With PBE+D3(BJ), we obtain for ordered Zr0.5Ti0.5Se2 in #164 a single-crystal elastic constant C33 of 55.05 GPa, a single-crystal elastic constant C44 of 18.03 GPa and a Poisson's ratio νH in the Hill approximation of 0.209.
Calculations on TiTaZr2Si4 in #6 (1/1 superlattice) with GGA-PBEsol yield an enthalpy of formation of -0.84 eV atom⁻¹.
With r²SCAN, we obtain for NaCl-type LiBr an average volume per atom of 20.6 Å^3/atom. Experimentally, LiBr (Fm-3m) has a volume of 20.81 Å³/atom (diffraction).
Calculations on TiMn2Co4Sb in #123 (1/1 superlattice) with GGA-PBEsol yield a net spin moment of 1.37 μB/atom.
Calculations on WGeSi in Cmmm with GGA-PBEsol yield a N(E) within ~0.4 eV of EF of 0.212 states/eV per atom.
Calculations on ordered Pt3Sb0.5As0.5 in #107 (1/1 superlattice) with GGA-PBE yield an enthalpy of formation of -0.12 eV atom⁻¹.
Calculations on ordered Zr0.5Ti0.5SiN2O in #1 (2/2 superlattice) with WC yield a computed energy gap of 2.44 eV.
With PBE+D3, we obtain for ordered Na2Si0.5Ge0.5O3 in #8 (1/1 superlattice) an enthalpy of formation of -2.17 eV atom⁻¹.
Calculations on rock-salt AgCl in Fm-3m with r²SCAN yield an enthalpy of formation of -0.62 eV atom⁻¹. Measurements on it find a formation enthalpy of -0.65764 eV/atom (298 K).
Calculations on ordered TiTa0.5Nb0.5Ru2 in #123 with r²SCAN yield an average volume per atom of 15.1 Å^3/atom.
With GGA-PBE, we obtain for LaPt2AlSi in P4/nmm a N(E) within ~0.4 eV of EF of 0.549 states/eV per atom.
Calculations on an ultrathin sheet of GeSSe (2L, θ = 180°, S atop S) with PBE+D3(BJ) yield a computed energy gap of 0.00 eV.
Calculations on Cu2NiCoTi4 in #99 (1/1 superlattice) with GGA-PBE yield an enthalpy of formation of -0.17 eV atom⁻¹.
With GGA-PBEsol, we obtain for AlSb a bulk modulus of 54 GPa. As measured, AlSb (F-43m) has a bulk modulus of 59 GPa (zincblende).
Calculations on rhodochrosite (MnCO3) in #167 with DFT-LDA (remark: not the ground state; doubtful: it includes the strain energy of another functional's geometry) yield an enthalpy of formation of -1.66 eV atom⁻¹. In the lab, it shows a formation enthalpy of -211.1 kcal/mol, or -1.831 eV/atom (298 K, precipitated).
With rVV10, we obtain for MoNbSSe3 in #25 an average volume per atom of 21.4 Å^3/atom.